Calculated properties

HfW2N3 in P21/m was studied in DFT-PBEsol, where its atomic volume equals 10.4 Å3/atom. Within MS-B86bl, Ru2NiAl3 in P4/mmm, #123 (-1.6% uniaxial strain along [001]) is found to have an atomic volume of 12.8 Å3/atom. Within DFT-r2SCAN, BiSbTe2Se2 in Cm, #8 is found to have an atomic volume of 34.4 Å3/atom. In experiments on C14H12Br4 (P-1) at ambient pressure, the volume is 12.28 Å³/atom (100 K, diffraction). Within r2SCAN+D3(BJ), C14H12Br4 in P-1 (at 1.5 GPa) is found to have an atomic volume of 11.1 Å3/atom. As measured, MgV2O4 (Fd-3m) has a volume of 10.66 Å³/atom (diffraction). MgV2O4 in R3m, #160 was studied in DFT-r2SCAN (remark: not the ground state), where its atomic volume equals 10.5 Å3/atom. Mg3Y4Sn in R-3m, #166 was studied in MS-PBEl, where its atomic volume equals 27.2 Å3/atom. MnFe3Al2 in Cmmm (at 2 GPa) was studied in DFT-PBEsol, where its atomic volume equals 11.1 Å3/atom. Mg3SiO in Imma, #74 was studied in DFT-PBEsol, where its atomic volume equals 14.7 Å3/atom. AuSbO2 in R-3m, #166 (-2% biaxial strain in the (0001) plane) was studied in MS1, where its atomic volume equals 17.1 Å3/atom. Sr4Sc2C in I41/amd, #141 was studied in DFT-r2SCAN, where its atomic volume equals 36.7 Å3/atom. Zr2Ni2Cu in C2/c was studied in DFT-HSE06, where its atomic volume equals 15.4 Å3/atom. CoNiAu2Sn8 in Pmmm, #47 was studied in MACE-MPA-0 (machine-learned potential), where its atomic volume equals 23.4 Å3/atom. Within rVV10, TiZrVTe6 in Cm, #8 (+1.6% biaxial strain in the (001) plane) is found to have an atomic volume of 29.4 Å3/atom. Sn2Nb2O7 in C2/m, #12 was studied in SevenNet-0 (machine-learned potential), where its atomic volume equals 15.0 Å3/atom. Hf2Pt6B in Fm-3m was studied in GAM, where its atomic volume equals 15.8 Å3/atom. Within DFT-r2SCAN, BaNi4InO7 in F-43m, #216 is found to have an atomic volume of 12.7 Å3/atom. Cu4Zn5 in I4/mmm, #139 (+2% biaxial strain in the (001) plane) was studied in DFT-r2SCAN, where its atomic volume equals 12.8 Å3/atom. Nb3Al in P4/mmm, #123 was studied in DFT-r2SCAN, where its atomic volume equals 17.4 Å3/atom. Cr4Al3 in I4/mmm (-0.8% biaxial strain in the (001) plane) was studied in MACE-MPA-0 (machine-learned potential), where its atomic volume equals 12.9 Å3/atom. Within PET-OMAD-S (machine-learned potential), BaCa2NP in P4/mmm, #123 (at 6 GPa) is found to have an atomic volume of 21.9 Å3/atom. TiMo3 in R-3m, #166 was studied in SevenNet-0 (machine-learned potential), where its atomic volume equals 16.0 Å3/atom. Ru5Rh in C2/m (+1.2% biaxial strain in the (001) plane) was studied in SevenNet-0 (machine-learned potential), where its atomic volume equals 14.1 Å3/atom. BeZnSe2 in Pm, #6 was studied in DFT-r2SCAN, where its atomic volume equals 19.9 Å3/atom. In the lab, unstrained TiO2 (P42/mnm) shows a volume of 10.39 Å³/atom (diffraction). TiO2(B) in C2/m (+1% uniaxial strain along [100]) was studied in DFT-PBEsol, where its atomic volume equals 11.9 Å3/atom. Within DFT (LDA), LaCrCl2F4 in I4/mmm (+2% biaxial strain in the (001) plane) is found to have an atomic volume of 22.5 Å3/atom. Within DFT-r2SCAN, La6CoSn2 in P-62m, #189 (-0.75% biaxial strain in the (0001) plane) is found to have an atomic volume of 30.6 Å3/atom. Within DFT-r2SCAN, Au2ZnSiS2Te2 in C2, #5 is found to have an atomic volume of 24.7 Å3/atom. Within PET-OMat-S (machine-learned potential), Mg2C in Fm-3m (-2% uniaxial strain along [111]) is found to have an atomic volume of 13.5 Å3/atom. CaCuAs in P-62m, #189 was studied in DFT-PBEsol, where its atomic volume equals 18.3 Å3/atom. Experimentally, C6H2Br2N2O (P212121) has a volume of 13.87 Å³/atom (200 K, diffraction). Within r2SCAN+D3(BJ), C6H2Br2N2O in P212121, #19 is found to have an atomic volume of 14.0 Å3/atom. Ti8Ni3Ag in P4/mmm, #123 was studied in DFT-PBEsol, where its atomic volume equals 14.8 Å3/atom. CsAuBr2I in I4/mmm, #139 was studied in DFT-PBEsol, where its atomic volume equals 35.3 Å3/atom.